{"formula": "B2 IrAl", "case": "biaxial ε∥ = -1%, (001) plane", "xc": "optB86b-vdW", "remark": "doubtful", "mean Fermi speed [10⁵ m/s]": 3.647}
{"formula": "tetragonal BaO2", "sg": "I4/mmm", "case": "at 10 GPa", "xc": "r2SCAN", "electron band mass [m0]": 0.51}
{"formula": "cubic TiCl₂", "sg": "No. 225", "xc": "PBE", "cell volume per atom [Å³ per atom]": 20.4}
{"formula": "NaHF2", "sg": "R-3m", "case": "at 4 GPa", "xc": "PBE0", "theoretical band gap [eV]": 10.32}
{"formula": "tetragonal TlGaSe₂", "sg": "No. 140", "case": "cell parameters taken from TlInSe₂", "xc": "r2SCAN", "remark": "without LO-TO splitting", "ω_max(Γ) [1/cm]": 250}
{"formula": "monoclinic CaMg₂C₃N₆", "sg": "No. 12", "xc": "PBEsol", "cell volume per atom [Å³ per atom]": 11.9}
{"formula": "InP", "case": "P = 3 GPa", "experimental value": "InP (cubic (-43m), F-43m) at ambient pressure: band gap = 1.35 eV", "xc": "PBEsol", "theoretical minimum vertical band gap [eV]": 0.771}
{"formula": "Ga2AlN3", "sg": "P3m1", "xc": "PBEsol on HSE06 bands with spin–orbit coupling", "electron mobility averaged over all directions at 300 K [cm²/(V s)]": 1313, "electron mobility perpendicular to the c axis at 300 K [cm²/(V s)]": 1311, "electron mobility μe in the c direction at 300 K [cm²/(V s)]": 1318, "directionally averaged hole mobility at 300 K [cm²/(V s)]": 59.56, "basal-plane hole mobility at 300 K [cm²/(V s)]": 81.75, "hole mobility parallel to c at T = 300 K [cm²/(V s)]": 15.17}
{"formula": "antifluorite Na2S", "sg": "Fm-3m", "case": "+2% biaxial strain in the (001) plane, other dimensions held", "xc": "HSE06@PBE", "theoretical band gap [eV]": 3.33}
{"formula": "layered LiCoO₂", "experimental value": "highest zone-centre phonon = 595 cm⁻¹ (rhombohedral layered, Raman spectroscopy)", "xc": "PET-OMAD-S (machine-learned potential)", "remark": "without LO-TO splitting", "ω_max(Γ) [1/cm]": 593}
{"formula": "tetragonal In₂AsN", "sg": "No. 115", "xc": "PBEsol", "calculated density [g/cm3]": 6.254, "⟨dNN⟩ [Å]": 2.325, "average distance between As and its 4 nearest neighbours [Å]": 2.569, "average distance between N and its 4 nearest neighbours [Å]": 2.243}
{"formula": "chalcopyrite GaAlN₂", "xc": "PBEsol", "theoretical minimum vertical band gap [eV]": 2.854}
{"formula": "AlAs", "case": "-3% [111] uniaxial strain", "experimental value": "unstrained AlAs (F-43m): electron mass = 0.71 m_e (low temperature)", "xc": "LDA", "electron band mass [m0]": 0.38}
{"formula": "hexagonal Hf₃TiB₈", "sg": "No. 191", "xc": "PBEsol", "calculated density [g/cm3]": 9.828, "⟨dNN⟩ [Å]": 2.007, "lattice parameter a [Å]": 6.201, "cell length c [Å]": 3.399, "average distance between Ti and its 12 nearest neighbours [Å]": 2.451, "average distance between Hf and its 12 nearest neighbours [Å]": 2.474}
{"formula": "WMoGe", "sg": "R3m", "xc": "r2SCAN", "DOS near EF (about ±0.2 eV) [states/eV per atom]": 0.499, "mean Fermi speed [10⁵ m/s]": 3.761, "Hill shear modulus [GPa]": 47.73, "E_VRH [GPa]": 132.5, "elastic stiffness coefficient c11 [GPa]": 272.4, "elastic stiffness coefficient c12 [GPa]": 138.4}
{"formula": "orthorhombic AgTaW₂", "sg": "No. 35", "xc": "PBEsol", "calculated density [g/cm3]": 16.67, "⟨dNN⟩ [Å]": 2.720, "lattice parameter a [Å]": 3.191, "b [Å]": 4.451, "cell length c [Å]": 9.210, "average of the 14 shortest interatomic distances from the Ag site [Å]": 2.984}